At the PBEsol, quasi-harmonic to first order level, Nb5Sb2Te2 (C2/m) shows a mean linear thermal expansivity at 300 K calculated with the PBEsol functional of 8.4 ×10⁻⁶ K⁻¹, a PBEsol mean coefficient of linear thermal expansion (CLTE) between 300 and 1000 K of 8.8 ×10⁻⁶ K⁻¹, an average Grüneisen parameter at 300 K (PBEsol) of 1.38 and a PBEsol thermal pressure coefficient at 300 K of 2.60 MPa/K.
According to PBEsol, quasi-harmonic to first order, wurtzite BP (P6_3mc) has a mean linear thermal expansivity at 300 K calculated with the PBEsol functional of 2.9 ×10⁻⁶ K⁻¹, a PBEsol mean coefficient of linear thermal expansion (CLTE) between 300 and 1000 K of 4.8 ×10⁻⁶ K⁻¹ and an average Grüneisen parameter at 300 K (PBEsol) of 0.69. As measured, BP (F-43m) has a linear thermal expansion coefficient of 2.94 10⁻⁶/K (300 K, handbook value).
According to PBEsol, quasi-harmonic to first order, cubic K2Sn2O3 has a mean linear thermal expansivity at 300 K calculated with the PBEsol functional of 34.4 ×10⁻⁶ K⁻¹, an average Grüneisen parameter at 300 K (PBEsol) of 1.39 and a PBEsol thermal pressure coefficient at 300 K of 2.48 MPa/K.
According to PBEsol, quasi-harmonic to first order, MoP2 (C2/m) has a mean linear thermal expansivity at 300 K calculated with the PBEsol functional of 6.4 ×10⁻⁶ K⁻¹, a PBEsol mean coefficient of linear thermal expansion (CLTE) between 300 and 1000 K of 7.3 ×10⁻⁶ K⁻¹, an average Grüneisen parameter at 300 K (PBEsol) of 1.46 and a PBEsol thermal pressure coefficient at 300 K of 3.60 MPa/K.
At the PBEsol, quasi-harmonic to first order level, Ti3B4 (Immm) shows a mean linear thermal expansivity at 300 K calculated with the PBEsol functional of 5.4 ×10⁻⁶ K⁻¹, a PBEsol mean coefficient of linear thermal expansion (CLTE) between 300 and 1000 K of 7.2 ×10⁻⁶ K⁻¹ and an average Grüneisen parameter at 300 K (PBEsol) of 1.30.
According to PBEsol, quasi-harmonic to first order, ZnGaAl2Sb4 (I-42m) has a mean linear thermal expansivity at 300 K calculated with the PBEsol functional of 5.2 ×10⁻⁶ K⁻¹, a PBEsol mean coefficient of linear thermal expansion (CLTE) between 300 and 1000 K of 5.9 ×10⁻⁶ K⁻¹, an average Grüneisen parameter at 300 K (PBEsol) of 0.57 and a PBEsol thermal pressure coefficient at 300 K of 0.79 MPa/K.
At the PBEsol, quasi-harmonic to first order level, BaBi3 (Pm-3m) shows a mean linear thermal expansivity at 300 K calculated with the PBEsol functional of 30.6 ×10⁻⁶ K⁻¹ and an average Grüneisen parameter at 300 K (PBEsol) of 3.20.
At the PBEsol, quasi-harmonic to first order level, Ho5Ru2Cu3 (R-3m) shows a mean linear thermal expansivity at 300 K calculated with the PBEsol functional of 10.8 ×10⁻⁶ K⁻¹, a PBEsol mean coefficient of linear thermal expansion (CLTE) between 300 and 1000 K of 11.1 ×10⁻⁶ K⁻¹, an average Grüneisen parameter at 300 K (PBEsol) of 1.51 and a PBEsol thermal pressure coefficient at 300 K of 3.25 MPa/K.
According to PBEsol, quasi-harmonic to first order, DyNbN2 (P6_3/mmc) has a mean linear thermal expansivity at 300 K calculated with the PBEsol functional of 5.3 ×10⁻⁶ K⁻¹, a PBEsol mean coefficient of linear thermal expansion (CLTE) between 300 and 1000 K of 6.4 ×10⁻⁶ K⁻¹ and an average Grüneisen parameter at 300 K (PBEsol) of 1.50.
According to PBEsol, quasi-harmonic to first order, Li4MnZr2Cl12 (Cmmm) has a mean linear thermal expansivity at 300 K calculated with the PBEsol functional of 38.7 ×10⁻⁶ K⁻¹, an average Grüneisen parameter at 300 K (PBEsol) of 1.23 and a PBEsol thermal pressure coefficient at 300 K of 2.19 MPa/K.
According to PBEsol, quasi-harmonic to first order, Ra2Au3Ge5 (Ibam) has a mean linear thermal expansivity at 300 K calculated with the PBEsol functional of 17.9 ×10⁻⁶ K⁻¹, an average Grüneisen parameter at 300 K (PBEsol) of 2.09 and a PBEsol thermal pressure coefficient at 300 K of 3.72 MPa/K.
According to PBEsol, quasi-harmonic to first order, YbAg4 (I4/m) has a mean linear thermal expansivity at 300 K calculated with the PBEsol functional of 20.6 ×10⁻⁶ K⁻¹, an average Grüneisen parameter at 300 K (PBEsol) of 2.38 and a PBEsol thermal pressure coefficient at 300 K of 5.29 MPa/K.
According to PBEsol, quasi-harmonic to first order, RbB6 (Pm-3m) has a mean linear thermal expansivity at 300 K calculated with the PBEsol functional of 5.2 ×10⁻⁶ K⁻¹, a PBEsol mean coefficient of linear thermal expansion (CLTE) between 300 and 1000 K of 7.6 ×10⁻⁶ K⁻¹ and an average Grüneisen parameter at 300 K (PBEsol) of 0.90.
According to PBEsol, quasi-harmonic to first order, δ′-LiAl3 (Pm-3m) has a mean linear thermal expansivity at 300 K calculated with the PBEsol functional of 18.9 ×10⁻⁶ K⁻¹, an average Grüneisen parameter at 300 K (PBEsol) of 1.58 and a PBEsol thermal pressure coefficient at 300 K of 3.64 MPa/K.
At the PBEsol, quasi-harmonic to first order level, Cu2ZnGa (Pnma) shows a mean linear thermal expansivity at 300 K calculated with the PBEsol functional of 19.5 ×10⁻⁶ K⁻¹, an average Grüneisen parameter at 300 K (PBEsol) of 2.36 and a PBEsol thermal pressure coefficient at 300 K of 7.41 MPa/K.
According to PBEsol, quasi-harmonic to first order, PaZrTc2 (Fm-3m) has a mean linear thermal expansivity at 300 K calculated with the PBEsol functional of 6.4 ×10⁻⁶ K⁻¹, a PBEsol mean coefficient of linear thermal expansion (CLTE) between 300 and 1000 K of 6.5 ×10⁻⁶ K⁻¹ and an average Grüneisen parameter at 300 K (PBEsol) of 1.52.
At the PBEsol, quasi-harmonic to first order level, SmHfN2 (R-3m) shows a mean linear thermal expansivity at 300 K calculated with the PBEsol functional of 7.0 ×10⁻⁶ K⁻¹, a PBEsol mean coefficient of linear thermal expansion (CLTE) between 300 and 1000 K of 8.1 ×10⁻⁶ K⁻¹, an average Grüneisen parameter at 300 K (PBEsol) of 1.75 and a PBEsol thermal pressure coefficient at 300 K of 4.51 MPa/K.
According to PBEsol, quasi-harmonic to first order, V3P (Pm-3n) has a mean linear thermal expansivity at 300 K calculated with the PBEsol functional of 7.4 ×10⁻⁶ K⁻¹, a PBEsol mean coefficient of linear thermal expansion (CLTE) between 300 and 1000 K of 8.3 ×10⁻⁶ K⁻¹, an average Grüneisen parameter at 300 K (PBEsol) of 1.64 and a PBEsol thermal pressure coefficient at 300 K of 5.03 MPa/K.
At the PBEsol, quasi-harmonic to first order level, Ba2HgBi (Fm-3m) shows a mean linear thermal expansivity at 300 K calculated with the PBEsol functional of 19.9 ×10⁻⁶ K⁻¹, an average Grüneisen parameter at 300 K (PBEsol) of 1.49 and a PBEsol thermal pressure coefficient at 300 K of 1.72 MPa/K.
According to PBEsol, quasi-harmonic to first order, Y2PdAg2 (I4/mmm) has a mean linear thermal expansivity at 300 K calculated with the PBEsol functional of 14.4 ×10⁻⁶ K⁻¹, a PBEsol mean coefficient of linear thermal expansion (CLTE) between 300 and 1000 K of 14.8 ×10⁻⁶ K⁻¹, an average Grüneisen parameter at 300 K (PBEsol) of 2.00 and a PBEsol thermal pressure coefficient at 300 K of 3.97 MPa/K.
At the PBEsol, quasi-harmonic to first order level, InSnP (P3m1) shows a mean linear thermal expansivity at 300 K calculated with the PBEsol functional of 5.1 ×10⁻⁶ K⁻¹, a PBEsol mean coefficient of linear thermal expansion (CLTE) between 300 and 1000 K of 5.7 ×10⁻⁶ K⁻¹ and an average Grüneisen parameter at 300 K (PBEsol) of 0.60.
According to PBEsol, quasi-harmonic to first order, OsPdP6 (C2/m) has a mean linear thermal expansivity at 300 K calculated with the PBEsol functional of 5.1 ×10⁻⁶ K⁻¹, a PBEsol mean coefficient of linear thermal expansion (CLTE) between 300 and 1000 K of 6.0 ×10⁻⁶ K⁻¹, an average Grüneisen parameter at 300 K (PBEsol) of 1.16 and a PBEsol thermal pressure coefficient at 300 K of 2.45 MPa/K.
According to PBEsol, quasi-harmonic to first order, SrAu4Cd2 (I4/mmm) has a mean linear thermal expansivity at 300 K calculated with the PBEsol functional of 19.0 ×10⁻⁶ K⁻¹, an average Grüneisen parameter at 300 K (PBEsol) of 2.64 and a PBEsol thermal pressure coefficient at 300 K of 5.29 MPa/K.
At the PBEsol, quasi-harmonic to first order level, MgBe2P2 (P-3m1) shows a mean linear thermal expansivity at 300 K calculated with the PBEsol functional of 11.1 ×10⁻⁶ K⁻¹, a PBEsol mean coefficient of linear thermal expansion (CLTE) between 300 and 1000 K of 13.0 ×10⁻⁶ K⁻¹, an average Grüneisen parameter at 300 K (PBEsol) of 1.27 and a PBEsol thermal pressure coefficient at 300 K of 2.98 MPa/K.
At the PBEsol, quasi-harmonic to first order level, ZrNb (P4/mmm) shows a mean linear thermal expansivity at 300 K calculated with the PBEsol functional of 5.4 ×10⁻⁶ K⁻¹, a PBEsol mean coefficient of linear thermal expansion (CLTE) between 300 and 1000 K of 5.8 ×10⁻⁶ K⁻¹ and an average Grüneisen parameter at 300 K (PBEsol) of 0.92.
At the PBEsol, quasi-harmonic to first order level, YbAl2 (Fd-3m) shows a mean linear thermal expansivity at 300 K calculated with the PBEsol functional of 14.6 ×10⁻⁶ K⁻¹, a PBEsol mean coefficient of linear thermal expansion (CLTE) between 300 and 1000 K of 15.6 ×10⁻⁶ K⁻¹ and an average Grüneisen parameter at 300 K (PBEsol) of 1.49.
According to PBEsol, quasi-harmonic to first order, Ga3Si5P2 (Pmm2) has a mean linear thermal expansivity at 300 K calculated with the PBEsol functional of 3.5 ×10⁻⁶ K⁻¹, a PBEsol mean coefficient of linear thermal expansion (CLTE) between 300 and 1000 K of 4.4 ×10⁻⁶ K⁻¹, an average Grüneisen parameter at 300 K (PBEsol) of 0.49 and a PBEsol thermal pressure coefficient at 300 K of 0.84 MPa/K.
At the PBEsol, quasi-harmonic to first order level, Co3OsSb12 (R-3) shows a mean linear thermal expansivity at 300 K calculated with the PBEsol functional of 8.1 ×10⁻⁶ K⁻¹, a PBEsol mean coefficient of linear thermal expansion (CLTE) between 300 and 1000 K of 8.6 ×10⁻⁶ K⁻¹, an average Grüneisen parameter at 300 K (PBEsol) of 1.38 and a PBEsol thermal pressure coefficient at 300 K of 2.36 MPa/K.
At the PBEsol, quasi-harmonic to first order level, DyMg5CuAg3 (R3m) shows a mean linear thermal expansivity at 300 K calculated with the PBEsol functional of 20.6 ×10⁻⁶ K⁻¹, an average Grüneisen parameter at 300 K (PBEsol) of 1.81 and a PBEsol thermal pressure coefficient at 300 K of 3.78 MPa/K.
According to PBEsol, quasi-harmonic to first order, Y2PaCH4 (R3m) has a mean linear thermal expansivity at 300 K calculated with the PBEsol functional of 6.1 ×10⁻⁶ K⁻¹, a PBEsol mean coefficient of linear thermal expansion (CLTE) between 300 and 1000 K of 9.6 ×10⁻⁶ K⁻¹ and an average Grüneisen parameter at 300 K (PBEsol) of 1.07.
At the PBEsol, quasi-harmonic to first order level, rocksalt ScP (Fm-3m) shows a mean linear thermal expansivity at 300 K calculated with the PBEsol functional of 9.3 ×10⁻⁶ K⁻¹, a PBEsol mean coefficient of linear thermal expansion (CLTE) between 300 and 1000 K of 10.2 ×10⁻⁶ K⁻¹ and an average Grüneisen parameter at 300 K (PBEsol) of 1.41.
At the PBEsol, quasi-harmonic to first order level, V14OsSb (Pm-3m) shows a mean linear thermal expansivity at 300 K calculated with the PBEsol functional of 7.5 ×10⁻⁶ K⁻¹, a PBEsol mean coefficient of linear thermal expansion (CLTE) between 300 and 1000 K of 8.3 ×10⁻⁶ K⁻¹, an average Grüneisen parameter at 300 K (PBEsol) of 1.59 and a PBEsol thermal pressure coefficient at 300 K of 4.63 MPa/K.